First-principles data

With DFT-HSE06, we obtain for In₃GaSbP₃ in R3m (-1.5% biaxial strain in the (0001) plane, other dimensions held) a calculated E_g^dir of 0.882 eV.
With rVV10, we obtain for CoPbH₃ in Cmcm (at 4 GPa) an electronic density of states near the Fermi level (within about 0.2 eV) of 0.409 states/eV per atom.
With DFT-PBE, we obtain for Si₆C₅Ge in Cm (+1.2% biaxial strain in the (001) plane) a V/N of 12.2 A^3/atom.
With DFT-r2SCAN, we obtain for δ-MoN in P63mc (-2% uniaxial strain along [1-100]) (remark: doubtful: the cells may differ in a second way, such as a distortion that only some of them made, so their differences needn't come from the stated change) an avg. NN distance r_NN of 2.149 Å, a shortest Mo nearest-neighbour distance of 2.130 Å and a maximum first-shell bond length around molybdenum of 2.226 Å.
With DFT-PBE, we obtain for MnP-type NiSi in Pnma (+1% biaxial strain in the (001) plane) a cell length a of 5.250 Å, a b of 3.371 Å, a cell parameter along the c axis of 5.588 Å, a calculated density of 5.828 g/cm^3, an avg. NN distance r_NN of 2.296 Å and a shortest Si nearest-neighbour distance of 2.296 Å. In the lab, NiSi (Pnma) shows a = 5.15, b = 3.35, c = 5.6 Å (powder, X-ray diffraction, on the paper's own axes). In the lab, unstrained NiSi (B31 (MnP type), Pnma) shows a density of 5.86 g/cm³.
With PBE+D3(BJ), we obtain for Ag₂CdGeSe₄ in P1 a V/N of 26.4 A^3/atom.
With DFT-PBE, we obtain for WGePt in I4mm a calculated energy gap of 0.00 eV.
With DFT-r2SCAN, we obtain for LuPdIn in P-62m an electronic density of states near the Fermi level (within about 0.2 eV) of 0.587 states/eV per atom.
Calculations on ScZrRu₃Ni₃ in P-4m2 (+0.8% uniaxial strain along [110]) with optB88-vdW yield an electronic density of states near the Fermi level (within about 0.2 eV) of 0.990 states/eV per atom.
Calculations on a sheet of W2Se3Te (+1.5% uniaxial strain in its plane, at right angles to a shortest lattice vector) with DFT-PBEsol yield a resulting in-plane strain in the transverse direction of -0.233 %.
Calculations on In₃B₅N₈ in P3m1 with DFT (LDA) yield an electronic density of states near the Fermi level (within about 0.4 eV) of 0.248 states/eV per atom.
With DFT-PBE, we obtain for Rb₃NaMg₄F₁₂ in Im-3m (+2.25% biaxial strain in the (111) plane) a calculated E_g^dir of 6.446 eV.
With PW91, we obtain for MnPdCoNi₅ in Pmm2 an electronic density of states near the Fermi level (within about 0.2 eV) of 1.222 states/eV per atom, a spin polarization around the Fermi energy of -58.20 % and a highest spin magnetic moment among all atomic sites of 3.380 μ_B.
Calculations on Cu₄CoPtNi₂ in P4mm with DFT-PBE yield a magnetic moment per atom of 0.27 μB/atom.
With DFT-PBEsol, we obtain for Co4GeSi3 in R3 (+1% biaxial strain in the (0001) plane, other dimensions held) a strain-induced change in total energy of 3.459 meV atom⁻¹ and an avg. in-plane stress (+ = tension) of 5.004 GPa.
Calculations on SnBi in Fm-3m with DFT-PBEsol yield a polycrystalline Poisson's ratio ν (Hill average) of 0.306, a polycrystalline longitudinal sound velocity of 3.111 km s⁻¹, a v_t (polycrystal) of 1.645 km s⁻¹ and a Debye temperature from elastic constants of 175.2 K.